First-principles data

Within r2SCAN, rhombohedral Ti₃TaCo₈ in R3m is found to have a density of 8.80 g/cm³, an energy above competing phases of 57 meV/atom, a cohesive energy of 5.17 eV/atom and a states at Fermi level of 0.88 per eV per atom.
rhombohedral AgTi₃Se₆ in R3̄ was studied in r2SCAN, where its magnetic moment equals 0.00 μB per atom.
Within r2SCAN, Sc2Ni2Zn in Immm is found to have a volume of 15.7 Å³ per atom.
rhombohedral MgHgO₂ in R3̄m was studied in Boltzmann equation in the hybrid HSE06, where its share of the lattice thermal conductivity that is tunnelling between modes at 300 K by the Boltzmann equation in HSE06 equals 1.30 %, its ratio of the best direction's lattice thermal conductivity to the worst's at 300 K by the Boltzmann equation in HSE06 equals 1.91, its lattice thermal conductivity in its worst direction at 300 K by the Boltzmann equation in HSE06 equals 13.52 W/(m K), its mean width of the phonons, as a share of their frequency, at 300 K by the Boltzmann equation in HSE06 equals 2.59 % and its mean lattice thermal conductivity in HSE06 at 300 K equals 17.63 W/(m K).
PtGeTe in P213 was studied in G0W0 with spin-orbit coupling, where its computed band gap equals 0.65 eV.
Within r2SCAN, tetragonal Ni₅Zn₂Si in I4/mmm is found to have a shear modulus of 75 GPa and a Young's modulus of 199 GPa.
Within r2SCAN's bands with HSE06's correction to the gap (with spin-orbit coupling), tetragonal Tl₂CdSnTe₄ in I4̄2m (temperature: 900, carriers: electrons, doping: 19) is found to have a computed band gap with spin-orbit coupling of 0.69 eV.
Within r2SCAN+rVV10, monoclinic ZnSnAsP in Cc (temperature: 300) is found to have a lattice thermal conductivity along c at 300 K by the Boltzmann equation in r2SCAN of 23.64 W/(m K). As measured, ZnSnAsP (alloy, I-42d) has a thermal conductivity of 2.3 W/(m K) (300 K, flash thermal diffusivity).
Within r2SCAN, from the optical spectrum, hexagonal Y₂Ge in P6̄2m is found to have a plasma energy of the free electrons of 1.99 eV.
trigonal CaMgZnAs₂ in P3m1 was studied in r2SCAN+rVV10, where its bulk modulus equals 61 GPa.
Within r2SCAN, cubic Ru₃Si₇ in Im3̄m is found to have a formation energy of -0.33 eV per atom.
The (10-10) surface of Ni2Si3 in P63/mmc (no spin) was studied in r2SCAN, where its work function equals 4.89 eV.
Within a calculation of effective masses (r2SCAN on HSE06's structure, without spin-orbit coupling), cubic LiBC₄N₄ in P4̄3m is found to have a distance from the electrons' edge to the other spin's of 0.00 eV, an electrons' distance to the next band at their edge of 0.00 eV, a holes' least distance to the next band, among the states near their edge of 0.00 eV, a hole mass in the lightest direction of 7.02 mₑ, a hole mass in the heaviest direction of 7.02 mₑ and a distance from the holes' edge to the other spin's of 0.00 eV.
Within r2SCAN+U, cubic Mn₂In₂O₇ in Fd3̄m is found to have a density of 6.50 g/cm³ and an energy above competing phases of -26 meV/atom.
Within phonons alone in r2SCAN, at 300 K, monoclinic Nb₂VC₂ in C2/c (spin-orbit: if heavy) is found to have a phonon-limited resistivity at 300 K in r2SCAN, with any correction for spin-orbit coupling of 32.47 μΩ cm and a mean free path of electrons at 300 K in r2SCAN, with any correction for spin-orbit coupling of 5.0 nm.
monoclinic MgNiSi₂O₆ in C2/c was studied in r2SCAN+U, where its shear modulus equals 83 GPa and its Young's modulus equals 206 GPa.
Within r2SCAN, monoclinic La₂SiO₅ is found to have a magnetic moment of 0.00 μB per atom.
Within r2SCAN, monoclinic Ag₂HgSiTeSe₃ in Cm is found to have an electron-phonon coupling λ with 0.1 holes per atom in r2SCAN of 0.41, a logarithmic mean energy of the phonons that couple with 0.1 holes per atom in r2SCAN of 5.3 meV, a superconducting temperature by anisotropic theory with 0.1 holes per atom in r2SCAN of 0.2 K and a superconducting temperature with 0.1 holes per atom in r2SCAN of 0.2 K.
NiRuSe4 in P21/c was studied in r2SCAN, where its volume equals 18.0 Å³ per atom.
rhombohedral CaZnTeS in R3m was studied in a fit to the RPA's screening (on r2SCAN's bands), where its inverse range of the screening equals 1.15 Å⁻¹.
Within r2SCAN, a (101) slab of triclinic Ag₂CdSiSe₃S in P1 is found to have a surface energy of 0.33 J/m².
LaYTe3 in Cmcm was studied in r2SCAN+rVV10, where its shear modulus equals 22 GPa and its Young's modulus equals 58 GPa.
orthorhombic Nd₂Mg in Cmcm was studied in r2SCAN, where its volume equals 31.8 Å³ per atom.
monoclinic Sr₃Si₂As₄ in C2/c was studied in r2SCAN, where its computed band gap equals 1.25 eV.
Within HSE06, In2Ti2O7 in Fd-3m is found to have a computed least direct gap of 2.28 eV and a density of 5.96 g/cm³.
Within r2SCAN, a (113) slab of orthorhombic Y₂Ge₅ in Pmmn is found to have a work function of 3.97 eV.
Within r2SCAN+U, triclinic ZnNi₃B₄O₁₀ in P1 is found to have a largest atomic moment of 1.72 μB, a magnetisation of 0.00 T and a lead of parallel spins over the best other order of -3 meV per magnetic atom.
orthorhombic CaPdIn₄ in Cmcm was studied in r2SCAN, where its magnetic moment equals 0.00 μB per atom.
orthorhombic CaHfO₃ in Pnma was studied in a learned potential, at 300 K with vibrations, on a structure that the potential relaxed and DFT didn't, where its volume at 300 K with vibrations by a learned potential equals 12.78 Å³ per atom.
rhombohedral AlVO₃ in R3̄ was studied in r2SCAN+U (remark: the magnetic order is undecided), where its magnetic moment equals 0.00 μB per atom.
marcasite-type NiAs₂ was studied in phonons alone in r2SCAN, at 300 K, where its mean free path of electrons at 300 K in r2SCAN, with any correction for spin-orbit coupling equals 12.4 nm and its phonon-limited resistivity at 300 K equals 16.03 μΩ cm.
Within r2SCAN, spinel Mg₂SiO₄ is found to have a formation energy of -3.02 eV per atom. As measured, it has a formation enthalpy of -513.3 kcal/mol (spinel, 298 K).